Calculated properties

| compound | symmetry | system | method | remark | calculated minimum direct band gap [eV] | observed |
|---|---|---|---|---|---|---|
| Ag2TaNbO6 | #146 | ε_biax = +4.5% in the (0001) plane, all other strains zero | DFT-PBEsol | - | 2.005 | - |
| Ag2GeS3 | Cc | - | DFT-HSE06 | - | 1.288 | Ag2GeS3 (Cmc21): smallest direct gap = 2.13 eV (powder, UV-vis diffuse reflectance) |
| HfZr3O8 | #115 | +5.4% shear deformation between [110] and [001] | mBJ | - | 5.191 | - |
| B3Al4NAs6 | #160 | - | DFT-r2SCAN | - | 0.302 | - |
| Sr2TlAsI2 | P-6m2 | +2.25% biaxial strain in the (0001) plane | GW (G0W0 from PBEsol) | - | 1.381 | - |
| GeSi2N4 | #9 | ε_biax = +2% in the (001) plane, all other strains zero | HSE06@PBE | - | 4.454 | - |
| Cs2AuInCl6 | #31 | external pressure of 4 GPa | DFT-PBE | - | 1.060 | - |
| GeSi2O6 | #21 | external pressure of 6 GPa | PBE0@PBE | - | 7.571 | - |
| Cd3Ga2SnO8 | Cm | +2.4% biaxial strain in the (001) plane, other dimensions held | r²SCAN+rVV10 | - | 0.901 | - |
| Cd3ZnS4 | P-43m | +1.5% shear strain between [001] and [110] | HSE06@PBE | - | 2.286 | - |
| PbSi7C8 | #156 | - | HSE06@PBE | - | 1.654 | - |
| germanium | #96 | - | HSEsol | doubtful: the step to a band edge, which was taken from another method's bands, may not hold here | 0.717 | - |